First-principles data

| compound | space group | system | theory | remark | result | experiment |
|---|---|---|---|---|---|---|
| Nb-Ag-Co-Ni compound NbAgCo2Ni2 | Imm2, orthorhombic | - | r²SCAN | - | net magnetic moment 0.48 μB per atom | - |
| potassium aluminum indium oxide K2AlInO4 | P2/m, monoclinic | - | PBEsol | - | mean electron effective mass 0.33 electron masses | - |
| Co-Al-Ru-Cu compound Co2Al3RuCu2 | I4mm, tetragonal | - | PBEsol | doubtful: it relaxed to a cell whose proportions differ from the given one's by over 8% | volume 12.2 Å³ per atom | - |
| RbCdIrBr4Cl2 | C2, monoclinic | - | HSE06 | - | highest zone-centre vibration of the computed cell 315.8 cm⁻¹; energy of mixing from RbCdIrCl6 and RbCdIrBr6 in the P312 structure -0.405 meV/atom | - |
| Ta-Rh-In compound TaRh2In | Fm-3m, cubic | - | HSE06 | - | volume 16.0 Å³ per atom | - |
| C2F6O3 | P-1 | at 1.5 GPa | HSE06+D3(BJ) | - | lowest optical phonon at the zone centre (negative if imaginary) 40.32 cm⁻¹ | - |
| RbNaAu4P2 | I-4 | - | r²SCAN | without LO-TO splitting | highest zone-center phonon frequency 467 cm⁻¹ | - |
| calcium lutetium aluminum oxide CaLu2AlO | P4/mmm, tetragonal | - | PBEsol | - | volume 19.5 Å³ per atom | - |
| kesterite CuAgZnSnS4 | - | - | HSE06 | - | energy of mixing from Cu2ZnSnS4 and Ag2ZnSnS4 in the I-42m structure 6.650 meV/atom | - |
| YMoGe | P4/nmm | - | HSE06 | doubtful; without LO-TO splitting | highest zone-center phonon frequency 264 cm⁻¹ | - |
| chromium silver selenide CrAg3Se4 | P-43m, cubic | - | PET-OMat-S (machine-learned potential) | - | shear modulus (Hill average) 6.22 GPa; Young's modulus (Hill average) 16.85 GPa; elastic constant C11 31.73 GPa; elastic constant C12 13.01 GPa; elastic constant C44 4.71 GPa; Poisson's ratio (Hill average) 0.354 | - |
| W3Pt6CoCu2 | Cmmm | - | optB88-vdW | doubtful: it includes the strain energy of another functional's geometry | formation energy -0.19 eV per atom | - |
| Na3WO3F3 | R3, rhombohedral | ε_[0001] = -1.2%, uniaxial | r²SCAN | - | lattice constant a 5.608 Å; lattice constant c 14.42 Å; density 4.537 g/cm³; mean distance to the nearest neighbour 2.024 Å; shortest distance from W to its first shell of neighbours 1.770 Å; longest distance from W to its first shell of neighbours 1.770 Å | - |
| molybdenum tungsten oxide Mo3WO12 | Cm, monoclinic | +2.4% equibiaxial strain in (001), other strain components zero | r²SCAN | - | lowest optical phonon at the zone centre (negative if imaginary) 71.61 cm⁻¹; mean electronic relative permittivity 4.744; long-wavelength refractive index (mean over directions) 2.178 | - |
| beryllium zinc telluride BeZn3Te4 | P-43m, cubic | - | PBEsol | - | formation energy -0.38 eV per atom | - |
| InSbSe3 | Cmc2_1, orthorhombic | ε_[100] = +1.5%, uniaxial | LDA | doubtful: the gap is so narrow that the bands may be crossed or inverted | computed smallest direct gap 0.817 eV | unstrained InSbSe3 (Pnma): band gap 0.92 eV (optical measurement) |
| CdHgZnTe3 | Imm2 | - | r²SCAN | - | volume 33.0 Å³ per atom | - |
| LiAuH2 | R-3m | - | mBEEF | - | mean electron effective mass 0.11 electron masses | - |
| iron rhodium cobalt silicide FeRhCoSi | F-43m, cubic | - | LDA | - | net magnetic moment 1.15 μB per atom | - |
| KVCl6 | R-3 | - | r²SCAN | - | volume 25.5 Å³ per atom | - |
| HfIrAgSn | I-4m2 | - | PBEsol | doubtful: the cell is unstable against strain in DFT | elastic constant C11 237.1 GPa; elastic constant C12 118.1 GPa; elastic constant C13 161.9 GPa; elastic constant C33 199.1 GPa; elastic constant C44 70.76 GPa | - |
| W-Ta-Mo compound W2TaMo3 | P2/m, monoclinic | - | LDA | - | volume 15.4 Å³ per atom | - |
| ScInN2 | R3m | - | MACE-MPA-0 (machine-learned potential) | - | formation energy -0.78 eV per atom | - |
| Mn2AlB2 MAB phase | Cmmm, orthorhombic | +3% equibiaxial strain in (001) | r²SCAN+rVV10 | - | net magnetic moment 0.29 μB per atom | - |